DFT results

Task: estimate the PBEsol result for ZrTe2 in P-3m1 (on the lattice of RhTe2).
Answer: density of states within about 0.2 eV of the Fermi level 0.426 states/eV per atom and mean Fermi velocity 4.665 10⁵ m/s

Task: estimate the r2SCAN result for Mo1 W1 in R3 (-1.2% equibiaxial strain in (10-10)).
Answer: density of states within about 0.2 eV of the Fermi level 0.435 states/eV per atom, energy relative to the unstrained cell 6.770 meV/atom and mean in-plane stress, positive in tension -5.386 GPa

Q: What does PBEsol give for Cd3 Ga3 K2 in R3m?
A: The density of states within about 0.2 eV of the Fermi level is 0.376 states/eV per atom.

Task: estimate the AM05 result for Fe1 Ti1 in Pm-3m.
Answer: density of states within about 0.2 eV of the Fermi level 0.310 states/eV per atom and mean Fermi velocity 4.554 10⁵ m/s

Q: What does r2SCAN give for Co2 Si1 V1 in Fm-3m?
A: The density of states within about 0.2 eV of the Fermi level is 0.637 states/eV per atom, the mean Fermi velocity is 2.392 10⁵ m/s, the spin polarisation near the Fermi level is 99.56 % and the largest spin moment on one atom is 1.177 μB.

Task: estimate the WC result for C2 Nb3 in P63/mmc.
Answer: density of states within about 0.2 eV of the Fermi level 0.658 states/eV per atom

Q: What does MS2 give for Cd1 Ni2 Ru1 in Fm-3m?
A: The density of states within about 0.2 eV of the Fermi level is 0.856 states/eV per atom, the mean Fermi velocity is 2.583 10⁵ m/s, the spin polarisation near the Fermi level is -29.88 % and the largest spin moment on one atom is 1.341 μB.

Task: estimate the MS2 result for hcp Ru in P63/mmc (7.5 GPa).
Answer: density of states within about 0.2 eV of the Fermi level 0.757 states/eV per atom and mean Fermi velocity 6.789 10⁵ m/s

In experiments on MnTe (P63/mmc), the ordered moment is 4.62 μB (for Mn, at 2 K, by neutron diffraction, on a single crystal).
Task: estimate the TPSS result for MnTe in P63/mmc (+1% uniaxial strain along [11-20]) (remark: not the ground state).
Answer: density of states within about 0.2 eV of the Fermi level 0.834 states/eV per atom, mean Fermi velocity 3.781 10⁵ m/s, spin polarisation near the Fermi level -27.64 % and largest spin moment on one atom 3.692 μB

Q: What does PBE+D3(BJ) give for Hg1 Se1 Sn1 Te1 in Pmm2 (uniaxial strain ∥ [010]: +4.5%)?
A: The density of states within about 0.2 eV of the Fermi level is 0.267 states/eV per atom, the mean Fermi velocity is 7.362 10⁵ m/s and the uniaxial stress, positive in tension is 3.329 GPa.

Q: What does PBE give for Ge1 Hf2 Si4 Ti1 in Pm (uniaxial strain ∥ [010]: +1.2%)?
A: The density of states within about 0.2 eV of the Fermi level is 0.460 states/eV per atom, the energy relative to the unstrained cell is 1.143 meV/atom and the uniaxial stress, positive in tension is 1.711 GPa.

Task: estimate the r2SCAN result for Hf3TiN4 in Cmmm (-1% biaxial strain in the (100) plane).
Answer: density of states within about 0.2 eV of the Fermi level 0.343 states/eV per atom, energy relative to the unstrained cell 4.183 meV/atom and mean in-plane stress, positive in tension -5.841 GPa